First-principles data

[r2SCAN+rVV10] TiHfSe4 in P-3m1: volume = 23.7 Å³/atom
[RPBE] ScIrSi3 in I4mm: volume = 16.8 Å³/atom
[PET-OMAD-S (machine-learned potential)] Al2In3N6Y in Cm: volume = 14.0 Å³/atom
[DFT-PBEsol] L12 TaCo3 in Pm-3m, +1.5% biaxial strain in the (110) plane: volume = 11.9 Å³/atom; vs experimental value: unstrained TaCo3 (Pm-3m): volume 12.36 Å³/atom (diffraction)